compound  space group  case  measured  functional  V/N [A^3/atom]
molybdenum diphosphide (MoP2)  C2/m, No. 12  [001] axis strained uniaxially by +1.2%  -  DFT-HSE06  14
Al1 Cu4 Ir2  C2/m, No. 12  -  -  DFT-PBEsol  13
Ge3 Se1 Sn2 Te4  Cm, No. 8  -  -  DFT-r2SCAN  29
C1 F1 Sr1  C2/m, No. 12  -  -  DFT-PBEsol  17
alpha-krypton difluoride  I4/mmm, No. 139  at 1 GPa  -  r2SCAN+D3(BJ)  17
C2H10N2OSe3W  P21/c  -  -  HSE06+D3  12
Cs2AgAuS2  P-6m2  -  -  PET-MAD-S 1.6 (machine-learned potential)  29
Bi1 S3 Sc1 Se2 Sn2  Cm, No. 8  +1.2% (001) biaxial strain  -  DFT-HSE06  28
B2 PdAl  Pm-3m  -0.5% uniaxial strain along [111]  -  r2SCAN+rVV10  14
Mo1 Nb1 Pt2 Si6 W1  P1, No. 1  -  -  DFT-r2SCAN  14
Ag1 Al2 Cu3 Ga2 Te8  C2, No. 5  -0.8% (001) biaxial strain  -  SevenNet-l3i5 (machine-learned potential)  29
CsCl-type RhIn  -  -  volume 16.32 Å³/atom (diffraction)  SevenNet-l3i5 (machine-learned potential)  17